Crystal & Space group & System & measured & Functional & Result \\
\hline
2H-YCuO2 & P63/mmc & +1.6% uniaxial strain along [0001], other dimensions held & - & DFT-HSE06 & calculated lowest direct band-gap energy E_dir 4.111 eV; strain energy per atom 3.413 meV/atom; uniaxial stress (+ tensile, − compressive) 4.412 GPa \\
MgZn2O3 & I-4m2 & -1% biaxial strain in the (001) plane & MgZn2O3 (alloy, P63mc): band gap 3.99 eV (film, optical transmission) & DFT-r2SCAN & calculated lowest direct band-gap energy E_dir 1.945 eV \\